Crystal  Symmetry  System  Theory  Remark  V/N [Å3/atom]  experiment
NbCrN  P4/nmm  +1% uniaxial strain along [110]  rMS-RPBEl  -  11  unstrained NbCrN (P4/nmm): volume = 11.36 Å³/atom (diffraction)
tetragonal In4AsPSb2  I-4, #82  -  PBEsol  -  30  -
monoclinic Ga4InN5  Cm, #8  at 6 GPa  r2SCAN  -  12  -
trigonal Ga4NP2As  P3m1, #156  P3m1 order with 10% unlike pairs  PBEsol  -  18  -
rhombohedral AlGa2Ni4Lu  R-3m, #166  +1% biaxial strain in the (10-10) plane  r2SCAN  -  14  -
tetragonal BiAlSr2O6  I4/m, #87  -  HSE06  -  12  -
tetragonal In4Ni  I4/mmm, #139  -  PBEsol  -  21  -
trigonal Zr3Si5C8  P3m1, #156  -  r2SCAN  -  13  -
HgO  P3221  -  HSE06+D3  doubtful: two programs disagree under rev-vdW-DF2  17  HgO (Imm2): volume = 16.13 Å³/atom (diffraction)
monoclinic GeSSe  P2, #3  -  r²SCAN+D3(BJ)  -  24  -
cubic YAgRb2F6  Fm-3m, #225  -  PBEsol  -  19  -
IrSi  P63/mmc  -  r2SCAN  -  15  IrSi (Pnma): volume = 13.99 Å³/atom (diffraction)
rhombohedral Al2B5N4P3  R3m, #160  -  rev-vdW-DF2  -  10  -
trigonal Zn2Ag2Sr3As4  P-3m1, #164  -  optPBE-vdW  -  25  -
B20 CrSi  -  -3% uniaxial strain along [110]  BEEF-vdW  -  12  unstrained CrSi (P213): volume = 12.33 Å³/atom (diffraction)
Sr2CoN2O8  C2/m  at 4 GPa  PET-OMat-S (machine-learned potential)  -  13  -
orthorhombic Ga2AlZn3Au6Sr3  F222, #22  -  r2SCAN  -  22  -
Ba2CuInO3S  P4/nmm  -  r2SCAN  -  18  -
brownmillerite Al2Ca2O5  -  -  rigid-ion Morse (force field)  -  11  -
Zn5STe4  I-4  -  WC  -  27  -
orthorhombic Ba2ZnAsBi  Cmc2_1, #36  -  r2SCAN  -  35  -
monoclinic TiSn3SSe7  Cm, #8  -  rVV10  -  26  -
tetragonal Ga2CoFeMn2Mo2  P-4m2, #115  -  PBEsol  -  12  -
monoclinic Ga6As3P2Sb  Cm, #8  -  r2SCAN  -  23  -
tetragonal Ru2MoTi  P4/mmm, #123  +1.6% biaxial strain in the (100) plane  r2SCAN  -  15  -
Co5Al2  R-3m  -  PBEsol  -  11  -
orthorhombic GeO  Cmce, #64  -  LDA  -  14  -
Ti3InN  Pm-3m  -  LDA  -  14  -
monoclinic Co2Fe3Mn  Pm, #6  -  r2SCAN  -  12  -
orthorhombic Ni2PtCo2Mn3  Fmm2, #42  -  r2SCAN  doubtful: it relaxed to a cell whose proportions differ from the given one's by over 8%  13  -
tetragonal In2Cu9Ge  P4/mmm, #123  +2% biaxial strain in the (110) plane  HSE06  -  14  -
CaW2O6  P-31m  -  PBEsol  -  13  -